{"formula": "KZnAs", "sg": "P63/mmc", "xc": "r²SCAN+rVV10", "ρ [g/cm³]": 3.87, "formation energy with respect to competing phases [meV atom⁻¹]": -100, "atomisation energy per atom [eV atom⁻¹]": 2.48}
{"formula": "ClO7Ra2Si2V", "sg": "P4bm, No. 100", "xc": "r²SCAN+U", "shear modulus of elasticity [GPa]": 54, "Young's modulus [GPa]": 135}
{"formula": "AgInS2", "sg": "I-4m2, No. 119", "xc": "DFT-PBE", "volume per atom [Å3/atom]": 42.9, "measured": "AgInS2 (R-3m): volume 19.76 Å³/atom (diffraction)"}
{"formula": "HfBe", "sg": "Cmcm", "xc": "DFT-PBE", "volume per atom [Å3/atom]": 15.6}
{"formula": "CuHgRbS2", "sg": "I-4m2, No. 119", "xc": "DFT-HSE06", "calculated electronic band gap [eV]": 1.58}
{"formula": "B6La2Pt9", "sg": "P6/mmm, No. 191", "xc": "DFT-PBE", "volume per atom [Å3/atom]": 15.7}
{"formula": "B2CaO6V", "sg": "P-1, No. 2", "xc": "DFT-r2SCAN", "remark": "the magnetic order is undecided", "maximum atomic magnetic moment μ_max [μB]": 0.81, "saturation magnetic polarisation Js [T]": 0.11, "E(lowest non-FM order) − E(FM) [meV per magnetic atom]": 0.0}
{"formula": "La2S3", "sg": "Cmcm", "xc": "r²SCAN+rVV10", "volume per atom [Å3/atom]": 26.6, "measured": "La2S3 (Pnma): volume 25.78 Å³/atom (diffraction)"}
{"formula": "F6MnTi", "sg": "R-3, No. 148", "xc": "DFT-r2SCAN", "calculated electronic band gap [eV]": 1.91}
{"formula": "Cs5S2Cl", "sg": "P21/c", "xc": "r²SCAN+rVV10", "ρ [g/cm³]": 4.01, "formation energy with respect to competing phases [meV atom⁻¹]": 29, "atomisation energy per atom [eV atom⁻¹]": 2.93}
{"formula": "ThMg2C2", "sg": "P-3m1", "xc": "DFT-r2SCAN", "enthalpy of formation [eV atom⁻¹]": -0.10}
{"formula": "CdF2·2H2O", "sg": "C2/m, No. 12", "xc": "DFT-HSE06", "calculated direct gap Eg^dir [eV]": 6.07}
{"formula": "Hf2LuN2", "sg": "R-3m, No. 166", "xc": "DFT-r2SCAN", "enthalpy of formation [eV atom⁻¹]": -1.63}
{"formula": "FLi2NbO2", "sg": "P6_3/mmc, No. 194", "xc": "r²SCAN, fully quasi-harmonic", "mean linear thermal expansion coefficient at 300 K within the full quasi-harmonic approximation (r2SCAN) [10⁻⁶/K]": 17.4}
{"formula": "Na2CrMoS4", "sg": "R-3m", "xc": "DFT-HSE06", "calculated direct gap Eg^dir [eV]": 1.67}
{"formula": "Ag2GeLi2S4", "sg": "Ccce, No. 68", "xc": "DFT-r2SCAN", "magnetization M [μB per atom]": 0.00}